Calculated properties

At the r2SCAN level, cadmium at the tin position (site 2 of 3) in Mn6Sn6Zr (P6/mmm, No. 191) (substituted fraction x = 1/18) shows an electronic DOS in a window of about ±0.4 eV centered on the Fermi energy of 0.634 states/eV per atom, a spin polarisation in the vicinity of the Fermi level of -38.17 %, a total magnetic moment per cell of 63.25 μ_B and a largest on-site spin moment of 3.820 μ_B. According to r2SCAN, Sc3N2 (R-3m) has an electronic DOS in a window of about ±0.4 eV centered on the Fermi energy of 0.565 states/eV per atom. According to r2SCAN+SOC, AuCa2Cu (P4/mmm, No. 123) has an electronic DOS in a window of about ±0.4 eV centered on the Fermi energy of 0.594 states/eV per atom. According to AM05, GeSeSnTe(010) (R3m, No. 160) (thickness t = 4.2 Å) has an E_vac − E_VBM of 4.59 eV. At the r2SCAN level, a neutral missing antimony atom in BiSbSc2Ti2 (I4mm, No. 107) (30 atoms per supercell) shows an electronic DOS in a window of about ±0.4 eV centered on the Fermi energy of 1.130 states/eV per atom. According to PBEsol, nitrogen at the oxygen position (next to 1 Ru and 2 W) in O5RuW (Amm2, No. 38) ((100) biaxial strain ε_∥ = -0.75% (ordered-cell indexing), 20% N) has a cell length a of 3.754 Å, a b of 3.880 Å, a cell parameter along the c axis of 12.20 Å, an avg. dopant–NN distance (3 neighbors) of 1.970 Å and a relative variation of the volume per atom of 0.464 %. At the SOGGA11 level, B2Ni5Y (Immm, No. 71) shows an electronic DOS in a window of about ±0.4 eV centered on the Fermi energy of 0.553 states/eV per atom. At the r2SCAN level, palladium at the copper position (10-fold site) in Al5Cu3Ir2 (C2/m, No. 12) (substituted fraction x = 1/12) shows an electronic DOS in a window of about ±0.4 eV centered on the Fermi energy of 0.288 states/eV per atom. At the HSE06 level, Al2GaInP2Sb2 (P1, No. 1) shows an orientationally averaged effective hole mass (harmonic average) of 0.216 mₑ. According to r2SCAN, CdSe5Sn4 (I4/m, No. 87) has a volume per atom of 26.6 Å³/atom. At the PBEsol level, tungsten at the zirconium position in Pt9YZr2 (P4/mmm, No. 123) (substituted fraction x = 1/4) shows an electronic DOS in a window of about ±0.4 eV centered on the Fermi energy of 0.320 states/eV per atom. At the HISS level, lithium at the silicon position (site 2 of 3) in HP2-S2Si (substituted fraction x = 1/12) (remark: doubtful) shows a calculated largest eigenvalue gap in the neighborhood of the Fermi level of 2.071 eV. According to PET-OMat-S (machine-learned potential), B4MoV2 (Immm, No. 71) has a lowest optical-branch frequency at the BZ center (negative for an imaginary mode) of 210.8 cm-1. At the PBEsol level, Ag2GaInSeTe3 (P1, No. 1) shows an incompressibility of 49 GPa. At the rSCAN level, a neutral missing tin atom (4-fold site) in Ca2Rh4SbSn3 (P-4m2, No. 115) (30 atoms per supercell) shows an electronic DOS in a window of about ±0.4 eV centered on the Fermi energy of 0.503 states/eV per atom. At the r2SCAN level, α-cristobalite O2Si(001) (thickness t = 8.8 Å) shows a calculated minimum direct band gap of 4.349 eV. Measurements on bulk O2Si (P42/mnm) find an optical gap of 8.75 eV (single crystal, 290 K, optical absorption threshold).